First-principles data

hexagonal LaPd$_{5}$ (space group #191), (0001) in-plane biaxial strain of +1.5% by PET-MAD-S 1.6 (machine-learned potential) -> atomic volume 18.8 A^3/atom; vs lab value: unstrained LaPd5 (P6/mmm): volume = 17.97 Å³/atom (diffraction)
monoclinic Co$_{4}$GeSi$_{3}$ (space group #4), under +6.75% shear between [100] and [010] by SevenNet-l3i5 (machine-learned potential) -> E(ε) − E(0) 14.12 meV/atom, τ 5.861 GPa
tetragonal perovskite PbTiO$_{3}$ by DFT (LDA) -> hole eff. mass (directional harmonic avg.) 0.428 mₑ
tetragonal PbS$_{2}$ (space group #140), (100) in-plane biaxial strain of +0.5% by DFT-PBE -> E(ε) − E(0) 0.204 meV/atom, ⟨σ$_{∥}$⟩ (tension positive) 0.266 GPa
rhombohedral HfTaC$_{2}$ (space group #166), (0001) in-plane biaxial strain of -1% by MACE-MPA-0 (machine-learned potential) -> atomic volume 11.6 A^3/atom
monoclinic PbSn$_{3}$O$_{4}$ (space group #8), external pressure of 2 GPa by r2SCAN+rVV10 -> computed smallest direct gap 1.750 eV
TaW3Si8 (space group C2/m) by PET-MAD-S 1.6 (machine-learned potential) -> minimum optical phonon frequency ω$_{min}$ at the Γ point (imaginary modes negative) 107.6 cm⁻¹
tetragonal LaNbO$_{4}$ (space group #115) by HSE06@PBE -> computed smallest direct gap 3.980 eV; vs lab value: LaNbO4 (monoclinic fergusonite, C2/c): band gap = 4.35 eV (powder, UV-vis diffuse reflectance)
orthorhombic LiInTe$_{2}$ (space group #74) by MACE-MPA-0 (machine-learned potential) -> E$_{f}$ -0.52 eV/atom
cubic ZrPtSi (space group #216), (001) in-plane biaxial strain of -1.5% by GW (G0W0 from LDA) -> computed E$_{gap}$ 1.58 eV
tetragonal CdMgZn$_{2}$Se$_{4}$ (space group #111), (110) in-plane biaxial strain of +0.8% by DFT-PBE -> atomic volume 26.1 A^3/atom
orthorhombic Pd$_{2}$SnGe (space group #31) by DFT-r2SCAN -> cell length a 3.630 Å, unit-cell parameter b 6.155 Å, cell length c 6.371 Å, density ρ 9.431 g cm⁻³, mean nearest-neighbour distance 2.579 Å, minimum distance from Sn to its nearest neighbors 2.677 Å